First-principles data

Formula & Space group & Case & measured & Method & Remark & Result \\
\hline
Mg6AuAg & I4/mmm, no. 139 & - & - & r²SCAN+rVV10 & doubtful: it includes the strain energy of another functional's geometry & formation energy -0.2 eV per atom \\
CdHfO3 & R-3, no. 148 & +0.8% (10-10) biaxial strain & - & r2SCAN & - & volume 13 Å³ per atom \\
ZnS & R3m & +4.5% biaxial strain in the (0001) plane & unstrained ZnS (P63mc): volume = 19.81 Å³/atom (diffraction) & r²SCAN+D3(BJ)-ATM & - & volume 21 Å³ per atom \\
RhCu2 & Fd-3m, no. 227 & - & - & HSE06 & - & net magnetic moment 0.3 μB per atom \\
BeCd3Se4 & I-42m, no. 121 & - & - & N12 & doubtful & static dielectric constant 11 \\
NaRhS2 & R-3m & - & - & HISS & - & volume 17 Å³ per atom \\
YGa3N4 & Pmm2 & - & - & HSE06 & without LO-TO splitting & highest zone-center phonon frequency 704 cm⁻¹ \\
Au3TaTe4 & P-43m, no. 215 & - & - & PET-OMAD-S (machine-learned potential) & - & bulk modulus 25 GPa \\
NbRuIrCo & Pmmm, no. 47 & under 3 GPa pressure & - & r2SCAN & - & lowest optical phonon at the zone centre (negative if imaginary) 146.3 cm⁻¹ \\
InGa2AlN2As2 & Pm & - & - & PET-MAD-S 1.6 (machine-learned potential) & - & bulk modulus 98 GPa \\
Li2TiCrS4 & P2/m, no. 10 & - & - & HSE06 & - & volume 16 Å³ per atom \\
Mg2Si3GeO10 & P-1 & - & - & PBEsol+D3 & - & mean electron effective mass 0.43 electron masses \\
Rb3LiI8 & Cm, no. 8 & - & - & rev-vdW-DF2 & doubtful & hole mass (harmonic mean over directions) 0.561 m_e \\
InAlPSb & Pmc21, no. 26 & - & - & optB88-vdW & - & volume 28 Å³ per atom \\
Ta2Pb & Cmcm, no. 63 & - & - & LAK & doubtful: it includes the strain energy of another functional's geometry & formation energy 0.5 eV per atom \\
Lu3Ag2Al & P-3m1, no. 164 & - & - & PET-OMAD-S (machine-learned potential) & without LO-TO splitting & highest zone-center phonon frequency 236 cm⁻¹ \\
Rb3Ag2AuCl6 & C2/m & on the lattice of K3Ag2AuCl6 & - & HSE06 & - & theoretical smallest direct gap 4.994 eV \\
GaAl2N3 & I4/mmm, no. 139 & +1.6% (001) biaxial strain & - & LDA & - & energy relative to the unstrained cell 6.184 meV/atom; mean in-plane stress, positive in tension 6.973 GPa \\
InN & F-43m, no. 216 & -1.5% (110) biaxial strain & unstrained InN (P63mc): volume = 15.39 Å³/atom (diffraction) & PBEsol & - & volume 15 Å³ per atom \\
Y2Rh2In & Immm, no. 71 & - & - & r2SCAN & - & formation energy -0.9 eV per atom \\
Ag5Sn & C2 & -3% biaxial strain in the (100) plane & - & HSE06 & doubtful: this method may have relaxed the cell to another structure than the given one & density of states within about 0.2 eV of the Fermi level 0.216 states/eV per atom; energy relative to the unstrained cell 12.62 meV/atom; mean in-plane stress, positive in tension -4.013 GPa \\
fluorite-type PtSn2 & - & - & - & rev-vdW-DF2 & - & density of states within about 0.2 eV of the Fermi level 0.380 states/eV per atom; mean Fermi velocity 8.674 10⁵ m/s \\
RhPt2Ga2 & P-3m1 & - & - & r2SCAN & - & theoretical band gap 0.0 eV \\
Nb3Ag2 & I4/mmm & - & - & HSE06 & - & lowest optical phonon at the zone centre (negative if imaginary) 104.6 cm⁻¹ \\
Ca2Pd2CoNiP4 & C222, no. 21 & - & - & HISS & - & volume 16 Å³ per atom \\
TiW2C2 & Immm, no. 71 & lattice fixed to that of TiV2C2 & - & r2SCAN & - & resistivity at 300 K 33 μΩ cm \\
KHS & P21/m, no. 11 & +1.2% (001) biaxial strain & - & PBEsol & - & static dielectric constant 7 \\
CsKH2Cl4 & I422, no. 97 & - & - & LDA & - & elastic constant C13 14.35 GPa; elastic constant C33 26.03 GPa; elastic constant C44 6.29 GPa; Poisson's ratio (Hill average) 0.364 \\
Sr3CdS4 & Pm-3m, no. 221 & - & - & r2SCAN & - & mean electron effective mass 0.11 electron masses \\
Pb2AlTaO6 & Fm-3m, no. 225 & - & - & HSE06 & without LO-TO splitting & highest zone-center phonon frequency 848 cm⁻¹ \\
AgAlSnS4 & I-4, no. 82 & +1.6% (001) biaxial strain, out-of-plane dimension fixed & - & PBEsol & without LO-TO splitting & highest zone-center phonon frequency 434 cm⁻¹ \\
Na2Ag2SeTe & P-6m2, no. 187 & - & - & AM05 & - & theoretical band gap 0.0 eV \\